formula	symmetry	system	functional	bulk modulus K [GPa]	expt.
CuVO3	Im-3	-	r2SCAN+U	228	-
Sn2InAs	Pmmn, No. 59	-	r2SCAN+rVV10	48	-
GaIn3Fe3MnO12	Cmcm, No. 63	-	r2SCAN+U	192	-
Ti3SbN3	P4/mmm, No. 123	non-spin-polarized	r²SCAN	161	-
K3MnGa2O6(OH)4	Cm	-	r²SCAN	18	-
FeMn3BaF11	R3c, No. 161	-	r²SCAN	71	-
Mn3Fe3Si2P	P-62m	-	r²SCAN	183	-
PdCuO2	Pmmm, No. 47	-	r2SCAN+U	172	-
ordered InTe0.5Se0.5	P-6m2, No. 187	-	r2SCAN+rVV10	25	-
Sc4FeSi	I422	-	r²SCAN	76	-
C14 Ru2Lu	-	-	r²SCAN	189	-
Bi2O3	P63	-	r²SCAN	10	Bi2O3 (alpha, monoclinic, P21/c): bulk modulus = 85.4 GPa (powder, 300 K, high-pressure synchrotron XRD)
Be4Ni3Co	I4/mmm, No. 139	-	r²SCAN	204	-
LiScMg2Cr4Si4	P4/nmm	-	r²SCAN	68	-
Rb3SeS2	Pbam	-	r2SCAN+rVV10	21	-
Al4BeRh5	P4/mmm, No. 123	-	r²SCAN	217	-
MnFe3PtB4	P42mc	-	r²SCAN	237	-
AlMn5Ti3	C2/m, No. 12	-	r²SCAN	65	-
Ru27TaSi26	Pm-3m, No. 221	-	r²SCAN	281	-
SrCuAs	P63/mmc	-	r2SCAN+U	63	-
Zn9CuO10	P1, No. 1	-	r2SCAN+U+rVV10	151	-
Ba2Sb	I4/mmm, No. 139	-	r2SCAN+rVV10	25	-
MoIr3O8	Immm, No. 71	-	r²SCAN	288	-
B20 CoSi	P213	-	r²SCAN	247	bulk modulus = 207 GPa
Hf3GeSi	Cmmm, No. 65	-	r²SCAN	146	-
RuO5P	C2/c, No. 15	-	r²SCAN	92	-
TiTc2O6	Pbcn	-	r2SCAN+U	230	-
NiMo2O6	Pbcn	-	r2SCAN+U	182	-
Mn4NdLaGeSi3	Amm2, No. 38	-	r²SCAN	87	-
Cr3MnB8	R-3m	no spin	r²SCAN	299	-
Ni4Mn3Mg	Im-3m, No. 229	-	r²SCAN	141	-
Sn4Mn8MoNb3	Pm-3m, No. 221	-	r²SCAN	114	-